LiNbOsSn intermetallic (F-43m) by PBEsol -> calculated minimum vertical band gap 1.352 eV
(110)-oriented In2GeS surface (I-42d), t_film = 6.3 Å by sX-LDA -> calculated minimum vertical band gap 0.636 eV
(100)-oriented Li2SrAsH surface (Cmcm), t_film = 4.2 Å by PBEsol -> calculated minimum vertical band gap 1.484 eV
Rb4Au2O (C2/m), (010) surface, 10.8 Å film by r2SCAN -> calculated minimum vertical band gap 0.986 eV
AcZnAsO (P4/nmm) by HSE06 -> calculated minimum vertical band gap 1.202 eV
(110)-oriented post-perovskite CaSnO3 surface, t_film = 12.0 Å by HSE06 -> calculated minimum vertical band gap 3.253 eV
(110)-oriented Cd2OSe surface (I-42d), t_film = 5.9 Å by PBEsol -> calculated minimum vertical band gap 1.125 eV
strontium tungsten oxide SrWO4 (P2/c) by HISS -> calculated minimum vertical band gap 5.760 eV
Ge2PtS2Te2 (C2/m), isolated sheet, 2-layer slab by r2SCAN+D3(BJ) -> calculated minimum vertical band gap 0.912 eV
tin germanide SnGe2 (Imma), (001) surface, 9.0-Å-thick slab passivated with hydrogen by HSEsol -> calculated minimum vertical band gap 0.860 eV
Sc3BiS6 (P21/m) by HSE06 -> calculated minimum vertical band gap 2.433 eV
(010)-oriented Ge3SiC surface (Cm), t_film = 5.5 Å by HSE06 -> calculated minimum vertical band gap 0.656 eV
CsZnBr3 (C2/m) by HSE12s -> calculated minimum vertical band gap 5.180 eV
K2Pb2AsSb (P3m1) by r2SCAN -> calculated minimum vertical band gap 0.718 eV
KAuCl2 (P63/mmc) by HSE06 -> calculated minimum vertical band gap 4.903 eV
cesium calcium indium bromide CsCaInBr6 (P312), (11-20) surface, t_film = 10.8 Å by HSE06 -> calculated minimum vertical band gap 3.591 eV
NaAlI4 (I-4), (100) surface, 10.7 Å film by HISS+SOC -> calculated minimum vertical band gap 5.143 eV
tin sulfide SnS (Cmc2_1), isolated sheet, 3-layer slab by OFR2 -> calculated minimum vertical band gap 1.408 eV; vs expt.: bulk SnS (orthorhombic puckered-layer (Pmcn), Pnma): smallest direct gap 1.28 eV (300 K, polarized reflection/transmission)
baddeleyite-type TaNO by LDA -> calculated minimum vertical band gap 2.057 eV; vs expt.: smallest direct gap 2.67 eV (powder, optical)
barium titanium vanadium oxide BaTiV2O8 (P-3m1), (10-10) surface, t_film = 9.5 Å by HSE06 -> calculated minimum vertical band gap 4.188 eV
(11-20)-oriented ordered Ba0.5Ca0.5AuAs surface (P-3m1), t_film = 4.5 Å by HSE06 -> calculated minimum vertical band gap 1.323 eV
HgGe2S2 (R-3m) by HSE06 -> calculated minimum vertical band gap 1.028 eV
Ga2AlPAs2 (Imm2), (010) surface, 7.9 Å film by HSE06@PBE -> calculated minimum vertical band gap 2.195 eV
Cs3IrH6 (Fm-3m) by r2SCAN+D3(BJ)+SOC -> calculated minimum vertical band gap 2.880 eV